SevenNet-l3i5 (machine-learned potential) gives ilmenite CdSnO3 in R-3 a formation energy of -1.4 eV per atom. DFT-PBEsol predicts that cubic cesium triiodogermanate (remark: doubtful: the gap is so narrow that the bands may be inverted) has an electron effective mass of 0.06 electron masses. DFT-PBE gives a two-dimensional crystal of InI (indium monoiodide) an ionization energy of 4.9 eV. MACE-MPA-0 (machine-learned potential) gives hexagonal Mg2Ni in P6_222, No. 180 a volume of 17 Å³ per atom. As measured, it has a volume of 17.25 Å³/atom (diffraction). DFT-PBEsol gives Sn3C2Ge in P6_3mc, No. 186 (-0.75% biaxial strain in the (0001) plane) a calculated band gap of 0.0 eV. PBE+D3(BJ) predicts that Ga4TeSeS2 in P3m1, No. 156 (-2% biaxial strain in the (0001) plane) has a lowest optical phonon at the zone centre (negative if imaginary) of 20.92 cm⁻¹. HSE06@PBE predicts that InGa2N3 in Cm, No. 8 has a calculated band gap of 1.9 eV. DFT-PBEsol predicts that InGaP2 in Pmn21 (+4.5% shear strain between [001] and [100]) has a calculated band gap of 0.9 eV. In experiments on unstrained Ga0.5In0.5P (alloy, F-43m), the band gap is 1.9 eV (298 K, direct, random alloy (disordered Ga/In)). DFT (LDA) gives W in Im-3m a bulk modulus of 343 GPa. In experiments on it, the bulk modulus is 311 GPa (bcc). MACE-MPA-0 (machine-learned potential) predicts that ZrTiV2N4 in P2/m (+1.2% biaxial strain in the (001) plane) has an energy relative to the unstrained cell of 2.922 meV/atom and a mean in-plane stress, positive in tension of 3.977 GPa. PW91 gives PdNi2 in C2/c, No. 15 a density of states within about 0.2 eV of the Fermi level of 1.624 states/eV per atom, a spin polarisation near the Fermi level of -78.60 % and a largest spin moment on one atom of 0.704 μB. hybrid DFT (HSE06) predicts that 1T-stannic sulfide has a calculated smallest direct gap of 2.647 eV. When it is measured, the smallest direct gap is 2.88 eV (CdI2 type, single crystal, forbidden direct transitions, optical absorption).